DFT results

[r²SCAN+rVV10] ScTi₃ [Cmcm]: calculated E_g = 0.00 eV
[LDA] RbScO₂, (110) slab, thickness ≈ 10 Å, indices referred to the ordered cell, Cs substituted for the outermost Rb: calculated E_g = 2.47 eV
[OFR2] Y₄CS₂ [Cmmm]: average DOS within approximately ±0.4 eV of the Fermi level = 0.504 states/eV per atom
[PBEsol] LaRh2 [P63/mmc]: average DOS within approximately ±0.4 eV of the Fermi level = 0.710 states/eV per atom
[PET-OMat-S+D3(BJ) (machine-learned potential)] C₃NH₅Br [P1̄] (remark: doubtful: it relaxed to a cell whose proportions differ from the given one's by over 8%): cell volume per atom = 10.5 Å3/atom; vs experiment: volume 10.66 Å³/atom (100 K, diffraction)
[PBEsol] Ti₂S₃ (dititanium trisulfide) [P3̄1c], Vac_Ti[0] (site 1 of 3), supercell of 40 atoms: average DOS within approximately ±0.4 eV of the Fermi level = 0.518 states/eV per atom
[N12] TaMoS2Se2 [P2/m], sheet, 3 layers: average DOS within approximately ±0.2 eV of the Fermi level = 0.535 states/eV per atom
[r²SCAN] NaHS (sodium bisulfide) [R3m], (112̄0) face, 11.1 Å thin film: calculated minimum vertical band gap = 3.834 eV
[HSE06] Hf₃TaRu₂ [P4/mmm]: average DOS within approximately ±0.4 eV of the Fermi level = 0.484 states/eV per atom
[MACE-MPA-0 (machine-learned potential)] HfCrFeAl [F4̄3m]: cell volume per atom = 14.4 Å3/atom
[HSE06] PdNiF₆(112̄0) slab [R3̄], 9.8 Å thin film: electron affinity = 7.09 eV
[PBEsol] Au₃Ag₅In₄ [P3m1], Vac_Ag[0] (next to 12 Ag), supercell of 48 atoms: average DOS within approximately ±0.4 eV of the Fermi level = 0.304 states/eV per atom
[HSE06] Au7CuAl2 [I4/mmm], (100) surface, 8.3 Å film (remark: doubtful: it includes the strain energy of another functional's geometry): specific surface energy = 0.89 J/m²
[HSE03] WCr₂ [Fd3̄m], Ti_Cr, 1 out of 16: average DOS within approximately ±0.4 eV of the Fermi level = 0.887 states/eV per atom
[r²SCAN] Au3CuIn2Sn6 [P-3m1], (10-10) surface, 7.6 Å film: specific surface energy = 0.51 J/m²
[PBEsol] Ti₄GaGeN₂ [P6̄m2], Zn_Ga, 1 out of 4: average DOS within approximately ±0.4 eV of the Fermi level = 0.475 states/eV per atom